Simulation summary

1. monoclinic Ga2AlBAs4 (Cm): PBEsol harmonic average of the effective mass of holes over crystal directions 0.143 m_e
2. cubic CsKSiF6 (F-43m), ε = +1.5% along [110], all other strain components zero: HSE06@PBE calculated energy band gap 9.35 eV
3. trigonal Sn3S4Se2 (P-3m1), ε_biax = +1.5% in the (0001) plane: PBE+D3(BJ) effective mass of electrons 0.35 m_e
4. antifluorite Rb2S (Fm-3m): r2SCAN+D3(BJ) volume per atom 38.2 A^3/atom; vs measured: volume 37.31 Å³/atom (diffraction)